r2SCAN predicts that tetragonal YInAl2N4 [I-4, no. 82] (remark: without LO-TO splitting) has a highest phonon wavenumber at q = 0 (without LO–TO splitting) of 692 1/cm.

r2SCAN+D3(BJ) predicts that monoclinic SbSeS [Cm, no. 8] has a mean atomic volume of 27 A^3/atom.

GAM gives tetragonal Au2MgZnAs2 [P-4m2, no. 115] (remark: doubtful: it relaxed to a cell whose proportions differ from the given one's by over 8%) a formation energy from the elements of 0.2 eV/atom.

PBEsol gives tetragonal La2AsSe [P4/mmm, no. 123] (remark: without LO-TO splitting) a highest phonon wavenumber at q = 0 (without LO–TO splitting) of 179 1/cm.

LDA gives tetragonal AlBN2 [P-4m2, no. 115] (+0.75% biaxial strain in the (110) plane) a mean atomic volume of 8 A^3/atom.

PBEsol predicts that WP2 [C2/m] (+3% uniaxial strain along [100]) has a frequency of the lowest Γ-point optical mode (negative values denote imaginary frequencies) of 125.1 1/cm.

PET-MAD-S 1.6 (machine-learned potential) gives cubic Sr4PoS3 [Pm-3m, no. 221] a K_0 of 47 GPa.

WC predicts that RuRh2Pt [I-4m2] (+0.5% uniaxial strain along [001]) has a mean atomic volume of 14 A^3/atom.

B3LYP gives rhombohedral AlBP2 [R3m, no. 160] a computed bandgap of 1.9 eV.

HSE06 gives tetragonal CdHg2ZnS4 [I-42m, no. 121] (remark: without LO-TO splitting) a highest phonon wavenumber at q = 0 (without LO–TO splitting) of 296 1/cm.

PBEsol predicts that KNa2BiBr6 [R3] has a directionally averaged hole effective mass (harmonic mean) of 2.840 m_e, a Voigt–Reuss–Hill shear modulus of 5.11 GPa, a Hill-averaged Young's modulus of 13.80 GPa, a C11 of 22.03 GPa and a C12 of 13.42 GPa.

DD-RSH-CAM predicts that seifertite (silicon dioxide) has a computed E_g (direct) of 9.933 eV. As measured, SiO2 (P42/mnm) has an optical gap of 8.75 eV (single crystal, 290 K, optical absorption threshold).

r2SCAN gives trigonal Sn2Ge5Si [P3m1, no. 156] (+3% uniaxial strain along [0001]) a frequency of the lowest Γ-point optical mode (negative values denote imaginary frequencies) of 45.12 1/cm.

PET-OMat-S (machine-learned potential) gives tetragonal LaMg6In2 [P4/mmm, no. 123] a frequency of the lowest Γ-point optical mode (negative values denote imaginary frequencies) of 57.25 1/cm.

PBEsol+SOC predicts that cubic ScNi [Pm-3m, no. 221] has a computed bandgap of 0.0 eV.

optB88-vdW predicts that IrCu5 [R32] has a density of electronic states g(E) within roughly 0.2 eV on either side of the Fermi level of 0.443 states/eV per atom.